First-principles data

- EuZnSi (space group Immm), -1.6% biaxial strain in the (100) plane: PET-OMat-S (machine-learned potential) volume per atom 22 Å³/atom [measured: unstrained EuZnSi (P63/mmc): volume = 23.02 Å³/atom (diffraction)]
- orthorhombic CHf₂Mo₃N₃Si (space group Imm2, #44): PBEsol volume per atom 12 Å³/atom
- LiNbO3-type lithium tantalate: PET-OMat-S (machine-learned potential) volume per atom 11 Å³/atom [measured: volume = 10.56 Å³/atom (diffraction)]
- WMoS2Se2 (space group P-6m2): LDA theoretical band gap 0.8 eV [measured: WMoS2Se2 (alloy, P63/mmc): optical gap = 1.74 eV (nanostructure, UV-Vis absorbance)]
- SnGeTe4 (space group P-3m1): PET-OMat-S (machine-learned potential) (remark: doubtful: it includes the strain energy of another functional's geometry) E_form -0.1 eV atom⁻¹
- monoclinic Cd₃HgSe₂Te₂ (space group Pm, #6): PET-OMAD-S (machine-learned potential) volume per atom 31 Å³/atom
- NbGeC2 (space group P3m1): PBEsol E_form 0.3 eV atom⁻¹
- hexagonal NaNbSSe (space group P6̄m2, #187), -1.5% [0001] uniaxial strain: MACE-MPA-0 (machine-learned potential) strain energy per atom 1.443 meV per atom, applied uniaxial stress (σ > 0 for tension) -1.581 GPa